| compound | symmetry | theory | remark | theoretical energy gap [eV] | observed |
|---|---|---|---|---|---|
| Cs2CoF5 (cesium cobalt fluoride) | P4/mmm, no. 123 | DFT-HSE06 | - | 4.1 | - |
| MnPtF6 (manganese platinum fluoride) | R-3, no. 148 | r2SCAN+U | - | 2.3 | - |
| Ti3O2 (titanium oxide) | R-3c, no. 167 | DFT-r2SCAN | - | 0.0 | - |
| D019 Mg3Al | - | DFT-r2SCAN | - | 0.0 | - |
| La-Mg-Ni compound LaMgNi4 | F-43m, no. 216 | DFT-r2SCAN | - | 0.0 | band gap 0 eV (a metal, no gap) |
| orthorhombic SiAs2 | - | DFT-HSE06 | - | 1.5 | - |
| CaMgF4 | C2/c | DFT-HSE06 | - | 9.3 | - |
| AgTiF6 | P-1 | DFT-HSE06 | - | 3.0 | - |
| Pb5Bi2S8 (lead bismuth sulfide) | P-3m1, no. 164 | DFT-HSE06 | - | 0.9 | - |
| MnAs2O6 | P-31m, no. 162 | r2SCAN+U | - | 2.7 | - |
| AgVI3 (silver vanadium iodide) | R-3, no. 148 | DFT-HSE06 | - | 3.4 | - |
| FeNbO4 (iron niobium oxide) | I4_1md, no. 109 | r2SCAN+U | - | 2.4 | FeNbO4 (phase not stated): optical gap 2.05 eV (indirect, photoelectrolysis quantum efficiency) |
| CoAl3O6 (cobalt aluminum oxide) | R3, no. 146 | DFT-HSE06 | - | 4.8 | - |
| Ag2MoTe4O12 | C2/c, no. 15 | DFT-HSE06 | - | 3.4 | - |
| Pd3B (palladium boride) | Pnma, no. 62 | DFT-r2SCAN | - | 0.0 | band gap 0 eV (metallic, no gap) |
| HfWO4 (hafnium tungsten oxide) | C2/m, no. 12 | DFT-r2SCAN | - | 0.1 | - |
| α-GeTe | R3m, no. 160 | DFT-r2SCAN | - | 0.6 | optical gap 0.5 eV |
| BaCd2O3 (barium cadmium oxide) | Cmcm, no. 63 | DFT-HSE06 | - | 2.1 | - |
| VMo2O6 (vanadium molybdenum oxide) | P4_2/mnm, no. 136 | DFT-HSE06 | - | 0.8 | - |
| Fe-Co-Ga compound Fe3Co3Ga2 | Pmmm, no. 47 | DFT-r2SCAN | - | 0.0 | - |
| Sr6Y2Ga4O15 (strontium yttrium gallium oxide) | P2/c, no. 13 | DFT-HSE06 | - | 5.3 | - |
| Sc-Cu-In compound Sc2Cu2In | P4/mbm, no. 127 | DFT-HSE06 | - | 0.0 | - |
| Dy5Pb3N | P63/mcm | DFT-HSE06 | 4f levels left out | 0.0 | - |
| FeO | C2/c | r2SCAN+U+rVV10 | - | 1.8 | - |
| C6H2N2TeBr2 | P2_1/c, no. 14 | DFT-HSE06 | - | 2.4 | - |
| LiSnSe2 (lithium tin selenide) | Cm, no. 8 | DFT-HSE06 | - | 2.1 | - |
| AgCuI2 (silver copper iodide) | I-42d, no. 122 | DD-r2SCANH with spin-orbit coupling | - | 2.7 | - |
| ordered Sr0.75Ca0.25ClF | P4mm, no. 99 | DFT-HSE06 | - | 7.2 | - |
| Ba2CuScO4 (barium copper scandium oxide) | P4/mmm, no. 123 | DFT-HSE06 | - | 3.5 | - |
| LuBi3O6 (lutetium bismuth oxide) | R-3, no. 148 | DFT-HSE06 | - | 3.5 | - |
| CaTi2SnO6 | Amm2 | DFT-HSE06 | - | 3.0 | - |
| K6MnS4 (potassium manganese sulfide) | P6_3mc, no. 186 | DFT-HSE06 | - | 2.7 | - |